## BaCaRe2H18 (space group P-3m1), +1.2% uniaxial strain along [0001]
DFT-HSE06 results
calculated band gap E_g: 4.68 eV

## Mg2ZnO3 (space group Immm)
r²SCAN0 results
calculated band gap E_g: 5.69 eV

## Sn3Si3C4Ge2 (space group Cm)
DFT-PBEsol results
calculated band gap E_g: 0.00 eV

## WSn3O8 (space group Pmmm, no. 47), +1% biaxial strain in the (100) plane
DFT-r2SCAN results
calculated band gap E_g: 0.00 eV

## LiO8 (space group C2/m, no. 12), +2% biaxial strain in the (001) plane
r²SCAN+D3(BJ) results
calculated band gap E_g: 0.00 eV

## Cs2RbBiH6 (space group Fm-3m, no. 225)
HSE06@PBE results
calculated band gap E_g: 2.59 eV

## Sr2Cu3O5 (space group Immm, no. 71), -2% biaxial strain in the (100) plane
DFT-PBEsol results
calculated band gap E_g: 0.00 eV

## BiIn3O6 (space group R3, no. 146)
DFT-PBEsol results
calculated band gap E_g: 1.74 eV

## Pb5C4Ge (space group P3m1, no. 156), at 2 GPa
DFT-r2SCAN results
calculated band gap E_g: 0.00 eV

## MgLaScO4 (space group I4mm, no. 107)
GW (G0W0@PBE) results
calculated band gap E_g: 4.33 eV

## HgZnS2 (space group P6_3mc, no. 186)
DFT-PBE results
calculated band gap E_g: 0.35 eV

## W2ZrTiN4 (space group Cmmm, no. 65), at 2 GPa
DFT-PBE results
calculated band gap E_g: 0.00 eV

## Cu2In2S3Se (space group C2, no. 5), +1% uniaxial strain along [010], other dimensions held
r²SCANh+D4 results
calculated band gap E_g: 0.90 eV
measured: CuInS1.5Se0.5 (alloy, I-42d): band gap 1.3 eV (film, spray pyrolysis)

## CeHf (space group R-3m, no. 166)
DFT-PBEsol results
calculated band gap E_g: 0.00 eV

## In2AsSb (space group Cm)
DFT-PBEsol results
calculated band gap E_g: 0.00 eV
measured: InAs0.50Sb0.50 (alloy, zinc blende, F-43m): band gap 0.11 eV (film, 5 K, magneto-infrared transmission)

## CoAu2Ag (space group Pmm2, no. 25), +1.5% biaxial strain in the (001) plane, other dimensions held
DFT (LDA) results
calculated band gap E_g: 0.00 eV

## HfSnSeS3, free-standing 2D crystal
DFT-PBE results
calculated band gap E_g: 0.00 eV

## ZnS (space group P63mc), +1.6% biaxial strain in the (11-20) plane, other dimensions held
DFT-PBEsol results
calculated band gap E_g: 1.90 eV
measured: unstrained ZnS (β, F-43m): band gap 3.54 eV (300 K)

## ScGe2SbTe5 (space group P3m1, no. 156)
LDA (VWN) results
calculated band gap E_g: 0.44 eV

## BaSrCa2Ti4O12 (space group I4/mmm, no. 139), +1% biaxial strain in the (001) plane
PBE0+D3(BJ)-ATM results
calculated band gap E_g: 3.97 eV

## MoSSe (space group P-6m2, no. 187), -0.8% biaxial strain in the (0001) plane
HSE06@PBE results
calculated band gap E_g: 1.23 eV
measured: MoSSe (P3m1): optical gap 1.68 eV (film, 1 layer, photoluminescence)

## hexagonal Pd2Ge (space group P-62m, no. 189), +3% biaxial strain in the (0001) plane, other dimensions held
DFT-PBEsol results
calculated band gap E_g: 0.00 eV

## Ge2Sb4SeTe7 (space group Cm)
r²SCAN+rVV10 results
calculated band gap E_g: 0.25 eV

## PbSnSTe (space group R3m, no. 160), +2.4% biaxial strain in the (0001) plane, other dimensions held
DFT-PBEsol results
remark: doubtful: the gap is so narrow that the bands may be crossed or inverted
calculated band gap E_g: 0.11 eV